Simulation summary

monoclinic osmium digermanide (OsGe2) in C2/m, monoclinic | r2SCAN | lattice constant a 8.995 Å | lattice constant b 3.112 Å | lattice constant c 7.711 Å | cell angle β 119.20 degrees
rock salt silver chloride | rev-vdW-DF2 | lattice constant a 5.532 Å; vs experiment: a = 5.549 Å (298 K)
monoclinic LuCd4O(BO3)3 in Cm, monoclinic | vdW-DF3-opt2 | lattice constant a 7.932 Å | lattice constant b 15.755 Å | lattice constant c 3.447 Å | cell angle β 99.48 degrees
rhombohedral rubidium metaborate (RbBO2) in R-3c, rhombohedral | PBEsol | lattice constant a 13.118 Å; vs experiment: a = 13.157, c = 7.743 Å (293 K)
LaCu2 in P6/mmm | BEEF-vdW | lattice constant a 4.404 Å | lattice constant c 3.840 Å; vs experiment: a = 4.346, c = 3.807 Å (diffraction)
monoclinic KEuSiS4 in P21, monoclinic | r2SCAN+D3 | lattice constant a 6.516 Å | lattice constant b 6.639 Å | lattice constant c 8.465 Å | cell angle β 107.73 degrees
KAsSe2 in Cc | rVV10 | lattice constant a 7.801 Å | lattice constant b 10.423 Å | lattice constant c 12.897 Å | cell angle β 109.36 degrees
Na2MoO4 in Fd-3m | rVV10 | lattice constant a 9.120 Å; vs experiment: a = 9.108 Å (spinel, 298 K)
C15 LuRh2 | PBE | lattice constant a 7.478 Å; vs experiment: a = 7.412 Å (C15 Cu2Mg type)
TlSe-type thallium indium diselenide | optB86b-vdW | lattice constant a 8.063 Å | lattice constant c 6.897 Å; vs experiment: a = 8.075 Å
orthorhombic LaNi in Cmcm, orthorhombic | r2SCAN | lattice constant a 3.820 Å | lattice constant b 11.038 Å | lattice constant c 4.315 Å; vs experiment: a = 3.907, b = 10.81, c = 4.396 Å (on the paper's own axes)
Heusler Rh2MnSn | r2SCAN+D4 | lattice constant a 6.233 Å; vs experiment: a = 6.252 Å (L21, 298 K)
antifluorite Mg2Sn in Fm-3m | HSE06 | lattice constant a 6.761 Å; vs experiment: a = 6.765 Å (antifluorite, 298 K)
ThOS in P4/nmm | MS2 | lattice constant a 3.953 Å | lattice constant c 6.736 Å; vs experiment: a = 3.96, c = 6.73 Å (PbFCl type)
monoclinic Rb5Li6B11O22 in C2, monoclinic | rVV10 | lattice constant a 11.662 Å | lattice constant b 7.151 Å | lattice constant c 13.747 Å | cell angle β 106.60 degrees
cubic Mg3Al2Si3O12 in Ia-3d, cubic | HSEsol | lattice constant a 11.375 Å; vs experiment: a = 11.459 Å (garnet, 298 K, X-ray diffraction)